First-principles data

W2CO (P3m1, trigonal), (11-20)-oriented surface, film 8.8 angstroms in thickness by PBE (remark: doubtful: it includes the strain energy of another functional's geometry) => surface formation energy 0.55 J m⁻²
Sb4S3Te3 (P2_1/m, monoclinic) by r2SCAN+D3(BJ) => mass per unit volume 5.469 g/cm3, mean nearest-neighbour distance 2.657 Å, lattice parameter a 11.60 Å, b-axis length 4.044 Å, c 12.51 Å, lattice angle β of the conventional cell 91.79 °
GeSiO4 (Cc, monoclinic), (010)-oriented surface, film 8.9 angstroms in thickness by HSE06@PBE => conduction band minimum below the vacuum level 5.01 eV
Sc2InAlN4 (Pmmm, orthorhombic) by r2SCAN => directionally averaged hole effective mass (harmonic mean) 0.383 m₀
PdTe2 (Pa-3, cubic), (001)-oriented surface, film 9.8 angstroms in thickness by PBEsol => calculated E_gap 0.00 eV; vs expt.: bulk PdTe2 (C6, P-3m1): band gap 0 eV (a metal, no gap)
Sn4GeS3Te2 (R3m, rhombohedral), (010)-oriented surface, film 4.2 angstroms in thickness by LDA (remark: doubtful: it includes the strain energy of another functional's geometry) => surface formation energy 0.29 J m⁻²
CdZnSSe (R3m, rhombohedral), (11-20)-oriented surface, film 12.0 angstroms in thickness by r2SCAN+D3(BJ) => ionization potential (IP) 5.91 eV
In4AsPN2 (P-42m) by PET-MAD-S 1.6 (machine-learned potential) => mean atomic volume 20.7 A^3/atom
LiMg2 (P6_3/mmc, hexagonal), (0001)-oriented surface, film 15.1 angstroms in thickness by PBE => surface formation energy 0.69 J m⁻²
InGa2BP4 (P3m1, trigonal), Pb_{In} center, site fraction 1/4 by PBE => energy of substitution 1.48 eV
alpha-GaN by vdW-DF-cx => calculated smallest direct gap 1.669 eV; vs expt.: band gap 3.4 eV (2H)
Ge2STe (Cm, monoclinic), (010)-oriented surface, film 4.0 angstroms in thickness by LDA => calculated smallest direct gap 0.975 eV
GaCCl (P-3m1, trigonal), neutral H_{i} center, simulation box of 24 atoms by rev-vdW-DF2 => density of states within about 0.4 eV of the Fermi energy 0.127 states/eV per atom
CoNiSi4 (R-3m, rhombohedral) by r2SCAN => density of states within about 0.4 eV of the Fermi energy 0.163 states/eV per atom
NaTaO3 (Cmcm), (100) surface, 10.8 Å film by PBEsol => conduction band minimum below the vacuum level 3.57 eV
baddeleyite-type NbNO (P21/c), (010) surface, 10.0 Å film by HSE06@PBE => calculated smallest direct gap 1.909 eV; vs expt.: NbNO (P21/c): band gap 2.1 eV (film)
AuGaAl (R-3m, rhombohedral) by PBEsol => lattice parameter a 4.271 Å, c 20.93 Å
zinc-blende HgSe (F-43m), (110) surface, 4.3 Å film by r2SCAN => ionization potential (IP) 5.55 eV; vs expt.: HgSe (F-43m): ionisation energy 5.8 eV (photoelectric threshold)
AgCuAl (Imm2), (100) surface, 4.5 Å film by r2SCAN => workfunction 4.31 eV
SnSi2C3 (Cmc21) by SevenNet-l3i5 (machine-learned potential) => K_0 175 GPa
SnGeSSe (Pmc2_1, orthorhombic) by rev-vdW-DF2 => effective mass of electrons 0.30 m₀
CuTe (Fm-3m, cubic), (110)-oriented surface, film 7.6 angstroms in thickness by PBE (remark: doubtful: it includes the strain energy of another functional's geometry) => surface formation energy 0.46 J m⁻²
Fe2Co3Ga (P4/mmm, tetragonal) by PBEsol => lattice parameter a 2.826 Å, c 8.377 Å
Si (Ia-3, cubic), (110)-oriented surface, slab thickness 4.7 Å, H-passivated by PBEsol (remark: doubtful: it includes the strain energy of another functional's geometry) => E_surf with the bulk solid and H2 molecules as reference states 0.124 J m⁻²